{"compound": "ordered NaBr0.25Cl0.75", "space_group": "Pm-3m, #221", "method": "LDA", "formation energy [eV atom⁻¹]": -1.9}
{"compound": "ordered Rb0.5K0.5CaAs", "space_group": "P4mm, #99", "system": "same cell size and shape as RbKCa2P2", "method": "evGW0@PBEsol", "calculated band gap [eV]": 2.5}
{"compound": "wurtzite GaN", "space_group": "P63mc", "method": "PET-OMat-S (machine-learned potential)", "V/N [Å^3/atom]": 12, "experiment": "volume 11.52 Å³/atom (diffraction)"}
{"compound": "Rb2MgI3Cl", "space_group": "Immm, #71", "method": "PBEsol", "formation energy [eV atom⁻¹]": -1.6}
{"compound": "InAl2NAs2", "space_group": "P3m1, #156", "method": "SCAN", "remark": "doubtful: it includes the strain energy of another functional's geometry", "formation energy [eV atom⁻¹]": -0.3}
{"compound": "HgGa2S2Se2", "space_group": "C2", "method": "HSE06", "calculated band gap [eV]": 2.2}
{"compound": "Pb7Si", "space_group": "R3m, #160", "method": "HSE06", "N(E) within ~0.2 eV of EF [states/eV per atom]": 0.225}
{"compound": "Pb3SnSTe3", "space_group": "R3m, #160", "method": "r2SCAN", "formation energy [eV atom⁻¹]": -0.5}
{"compound": "NaSnCl3", "space_group": "R3c, #161", "method": "PET-MAD-S 1.6 (machine-learned potential)", "V/N [Å^3/atom]": 30}
{"compound": "BaPbF6", "space_group": "R-3m, #166", "method": "DD-r2SCANH", "calculated band gap [eV]": 8.0}
{"compound": "Bi2S2Te", "space_group": "C2/m, #12", "method": "r2SCAN+D3(BJ)", "hole effective mass mh* harmonically averaged over directions [mₑ]": 0.942}
{"compound": "ordered GeS0.5Te0.5Se", "space_group": "Cm, #8", "method": "HSE06+D3(BJ)", "calculated band gap [eV]": 1.3}